{"formula": "CrZnO2", "sg": "R-3m", "case": "on the lattice of MoZnO2", "xc": "mBEEF", "DOS near E_F (about ±0.2 eV) [states/eV per atom]": 0.408, "average v_F [10⁵ m/s]": 3.136, "spin polarization near E_F [%]": 75.22, "maximum local spin moment [μB]": 2.569}
{"formula": "Ni2In-type Mn2Sn", "case": "without spin polarization", "xc": "DFT (LDA)", "remark": "doubtful: it includes the strain energy of another functional's geometry", "energy difference ΔE with respect to the ferromagnetically initialised state [meV per Mn atom]": 210.7}
{"formula": "Y2Si2O7", "sg": "P21/m", "case": "+2.25% shear strain between [001] and [010]", "xc": "DFT-r2SCAN", "calculated band gap [eV]": 5.96}
{"formula": "tetragonal TaMnPd6", "sg": "P4/mmm", "xc": "PET-OMat-S (machine-learned potential)", "formation enthalpy [eV/atom]": -0.42}
{"formula": "tetragonal La2Ni4CoSi3", "sg": "P-4m2", "case": "[100]–[001] shear strain: +1.8%", "xc": "DFT-r2SCAN", "average distance from each atom to its closest neighbor [angstrom]": 2.500, "d_min(Co–first shell) [angstrom]": 2.360, "maximum first-shell Co–neighbour separation r_max [angstrom]": 2.381}
{"formula": "triclinic C3H6N8O6", "sg": "P-1", "case": "2 GPa", "xc": "rVV10", "remark": "doubtful: the cell isn't fully relaxed", "conduction-band effective mass [m_0]": 6.30}
{"formula": "TlMnF3", "sg": "Pm-3m", "xc": "LDA+U", "maximum local spin moment [μB]": 4.513, "measured": "ordered moment 4.9 μB (for Mn, neutron powder diffraction)"}
{"formula": "W5Rh", "sg": "P4/mmm", "xc": "HSEsol", "calculated band gap [eV]": 0.00}
{"formula": "tetragonal Ta5V4Co", "sg": "P4/mmm", "xc": "PET-OMat-S (machine-learned potential)", "C44 [GPa]": 32.95, "Poisson's ratio (Voigt–Reuss–Hill average)": 0.401, "polycrystalline P-wave velocity [km s⁻¹]": 4.318, "transverse acoustic velocity v_T in polycrystalline form [km s⁻¹]": 1.757, "θ_D^el [K]": 237.3}
{"formula": "orthorhombic BaSrMg5Cd5", "sg": "Pmmm", "xc": "DFT-PBEsol", "DOS near E_F (about ±0.4 eV) [states/eV per atom]": 0.512}
{"formula": "monoclinic Tl2PbGe2Te4", "sg": "C2/m", "case": "same cell size and shape as Cs2PbGe2Te4", "xc": "DFT-r2SCAN", "average distance from each atom to its closest neighbor [angstrom]": 2.917, "avg. NN distance at the Tl site (14 neighbors) [angstrom]": 4.109}
{"formula": "rhombohedral SiGe4", "sg": "R-3m", "xc": "GFN1-xTB (tight binding)", "cell volume per atom [Å3/atom]": 23.8}
{"formula": "rhombohedral LiNi4Sb2", "sg": "R-3m", "xc": "DFT-PBEsol", "formation enthalpy [eV/atom]": -0.21}
{"formula": "orthorhombic Zn3HgS3Se", "sg": "Amm2", "xc": "DFT-PBEsol", "lowest optical phonon frequency at Γ (imaginary shown as negative) [cm^-1]": 32.52}
{"formula": "cubic Ru7Al", "sg": "Fm-3m", "xc": "DFT-PBEsol", "polycrystalline P-wave velocity [km s⁻¹]": 6.688, "transverse acoustic velocity v_T in polycrystalline form [km s⁻¹]": 3.691, "θ_D^el [K]": 515.1}
{"formula": "tetragonal Ta3Mo5", "sg": "P4/mmm", "xc": "EAM (force field)", "lowest optical phonon frequency at Γ (imaginary shown as negative) [cm^-1]": 66.69}